Computed values

| compound | space group | system | method | remark | result | measured |
|---|---|---|---|---|---|---|
| Sn | Pm-3m | at 2 GPa | DFT (PBEsol) | - | density of states within about 0.2 eV of the Fermi energy 0.534 states/eV per atom; mean carrier speed at the Fermi energy 13.55 10⁵ m/s | - |
| MnAl | Pm-3m | +3% shear strain between [110] and [001] | DFT (PBEsol) | - | density of states within about 0.2 eV of the Fermi energy 0.984 states/eV per atom; mean carrier speed at the Fermi energy 2.639 10⁵ m/s; spin polarization around the Fermi energy -81.79 %; maximum site-projected spin moment 1.805 Bohr magnetons; strain energy per atom 3.809 meV/atom; shear stress 3.297 GPa | unstrained MnAl (τ, P4/mmm): ordered moment 1.94 μB (for Mn) |
| cubic GeMnNiPt | F-43m, #216 | - | DFT (PBEsol) | - | density of states within about 0.2 eV of the Fermi energy 0.614 states/eV per atom; mean carrier speed at the Fermi energy 4.561 10⁵ m/s; spin polarization around the Fermi energy -20.59 %; maximum site-projected spin moment 3.531 Bohr magnetons | - |
| NiAs-type CrTe | - | +2% uniaxial strain along [11-20] | SCAN | - | density of states within about 0.2 eV of the Fermi energy 0.343 states/eV per atom; mean carrier speed at the Fermi energy 4.580 10⁵ m/s; spin polarization around the Fermi energy 99.99 %; maximum site-projected spin moment 3.992 Bohr magnetons | unstrained CrTe (NiAs type, P63/mmc): ordered moment 2.45 μB (for Cr) |
| monoclinic HfSi4Zr3 | Pm, #6 | - | DFT (PBEsol) | - | density of states within about 0.2 eV of the Fermi energy 0.263 states/eV per atom | - |
| NiAs-type BiPt | P63/mmc, #194 | - | r2SCAN+rVV10 | - | density of states within about 0.2 eV of the Fermi energy 0.454 states/eV per atom; mean carrier speed at the Fermi energy 9.202 10⁵ m/s | - |
| tetragonal FeMnNi2 | P4/mmm, #123 | - | DFT (PBE) | - | density of states within about 0.2 eV of the Fermi energy 1.229 states/eV per atom; mean carrier speed at the Fermi energy 2.655 10⁵ m/s; maximum site-projected spin moment 2.761 Bohr magnetons | - |
| trigonal CuGaSSe | P3m1, #156 | - | DFT (PBEsol) | - | density of states within about 0.2 eV of the Fermi energy 0.243 states/eV per atom; mean carrier speed at the Fermi energy 2.410 10⁵ m/s | - |
| tetragonal CdHg6Li | P4/mmm, #123 | on the lattice of LiAu6Cd | DFT (PBEsol) | - | density of states within about 0.2 eV of the Fermi energy 0.247 states/eV per atom | - |
| trigonal AsGa3N2 | P3m1, #156 | +1% biaxial strain in the (0001) plane, other dimensions held | DFT-LDA | - | density of states within about 0.2 eV of the Fermi energy 0.106 states/eV per atom | - |
| monoclinic Cu5Ni | C2/m, #12 | - | r2SCAN meta-GGA | - | density of states within about 0.2 eV of the Fermi energy 0.419 states/eV per atom | - |
| hexagonal Co3Mn | P63/mmc, #194 | - | DFT-LDA | doubtful | density of states within about 0.2 eV of the Fermi energy 1.504 states/eV per atom; spin polarization around the Fermi energy -13.66 %; maximum site-projected spin moment 1.304 Bohr magnetons | Co0.75Mn0.25 (alloy, Fm-3m): ordered moment 0.6 μB (for Co, average moment) |
| hcp Zn | - | -2% uniaxial strain along [0001] | DFT (PBEsol) | - | density of states within about 0.2 eV of the Fermi energy 0.182 states/eV per atom; mean carrier speed at the Fermi energy 14.37 10⁵ m/s; applied uniaxial stress (σ > 0 for tension) -2.407 GPa | - |
| orthorhombic As2GaPSb2 | Immm, #71 | at 2 GPa | BLYP | - | density of states within about 0.2 eV of the Fermi energy 0.386 states/eV per atom | - |
| orthorhombic CHf2N2Ti | Imm2, #44 | on the lattice of Hf2ZrCN2 | DFT-LDA | - | density of states within about 0.2 eV of the Fermi energy 0.348 states/eV per atom | - |
| Cd2SeTe | - | two-dimensional crystal | rev-vdW-DF2 | - | density of states within about 0.2 eV of the Fermi energy 0.206 states/eV per atom | - |
| orthorhombic C2N3Nb3Ta2 | Amm2, #38 | - | rev-vdW-DF2 | - | density of states within about 0.2 eV of the Fermi energy 0.494 states/eV per atom | - |
| RuNiCu | P3m1 | - | DFT (PBE) | - | density of states within about 0.2 eV of the Fermi energy 1.197 states/eV per atom; mean carrier speed at the Fermi energy 2.961 10⁵ m/s | - |
| rock-salt CGe | Fm-3m, #225 | -1.5% biaxial strain in the (001) plane | WC | - | density of states within about 0.2 eV of the Fermi energy 0.418 states/eV per atom; mean carrier speed at the Fermi energy 6.816 10⁵ m/s | - |
| hexagonal Br2InP2V | P-6m2, #187 | -3% uniaxial strain along [1-100] | DFT (PBE) | - | density of states within about 0.2 eV of the Fermi energy 0.575 states/eV per atom | - |
| trigonal CrMoN4W2 | P-3m1, #164 | - | WC | doubtful | density of states within about 0.2 eV of the Fermi energy 0.451 states/eV per atom | - |
| Pt3PdGeSi3 | Pm | +1.5% biaxial strain in the (100) plane | vdW-DF2 | - | density of states within about 0.2 eV of the Fermi energy 0.331 states/eV per atom; avg. in-plane stress (+ = tension) 2.019 GPa | - |
| hexagonal NbSe4W | P-6m2, #187 | - | optB88-vdW | - | density of states within about 0.2 eV of the Fermi energy 0.483 states/eV per atom | - |
| orthorhombic Si4TiV | Amm2, #38 | -2.4% biaxial strain in the (010) plane | r2SCAN meta-GGA | doubtful: the k-mesh, or the interpolation on it, may be too coarse | density of states within about 0.2 eV of the Fermi energy 0.453 states/eV per atom | - |